formula	space group	functional	result	expt.
KBaCuH4	P21/m	HSE06	calculated Eg (direct) 3.38 eV; calculated Eg^SOC 3.07 eV	-
TeO3	P6322	HSE06	calculated Eg (direct) 2.10 eV; calculated Eg^SOC 1.87 eV; calculated smallest direct gap including spin–orbit coupling (SOC) 2.10 eV	TeO3 (R-3c): optical gap 3.1 eV (at an unstated temperature, by diffuse reflectance)
KVTeO5	P21/c	HSE06	calculated Eg (direct) 4.54 eV; calculated Eg^SOC 4.53 eV; calculated smallest direct gap including spin–orbit coupling (SOC) 4.53 eV	-
RbLaCu2F8	I422	HSE06	calculated Eg (direct) 5.55 eV	-
C24H32Cl4N8O2Pt	P-1	HSE06	calculated Eg (direct) 2.86 eV; calculated Eg^SOC 2.91 eV; calculated smallest direct gap including spin–orbit coupling (SOC) 2.91 eV	-
Y2AgBiO6	R3	HSE06	calculated Eg (direct) 2.19 eV; calculated Eg^SOC 2.08 eV; calculated smallest direct gap including spin–orbit coupling (SOC) 2.12 eV	-
K3Y2BiS6	C2/m	HSE06	calculated Eg (direct) 3.89 eV; calculated Eg^SOC 3.12 eV; calculated smallest direct gap including spin–orbit coupling (SOC) 3.15 eV	-
TlOF	Pnma	HSE06	calculated Eg (direct) 2.02 eV; calculated Eg^SOC 1.65 eV; calculated smallest direct gap including spin–orbit coupling (SOC) 2.03 eV	-
MnSbF4	I41/amd	HSE06	calculated Eg (direct) 1.50 eV; calculated Eg^SOC 1.46 eV	-
C9H15ClN2O3	P21	HSE06	calculated Eg (direct) 4.65 eV; calculated Eg^SOC 4.65 eV	-
BaGeOF4	Pbcm	HSE06	calculated Eg (direct) 6.28 eV; calculated Eg^SOC 6.28 eV	-
Lu(OH)2Cl	Pnma	HSE06	calculated Eg (direct) 6.42 eV; calculated Eg^SOC 6.41 eV	-
Cs2SeS2	Cmc21	HSE06	calculated Eg (direct) 2.16 eV; calculated Eg^SOC 2.15 eV	-
Sr2BeP2	Cmc21	HSE06	calculated Eg (direct) 1.32 eV; calculated Eg^SOC 0.27 eV; calculated smallest direct gap including spin–orbit coupling (SOC) 1.32 eV	-
Rb2EuF4	I4/mmm	HSE06	calculated Eg (direct) 1.10 eV	-
AgHg(CO3)2	C2/c	HSE06	calculated Eg (direct) 1.35 eV; calculated Eg^SOC 1.31 eV	-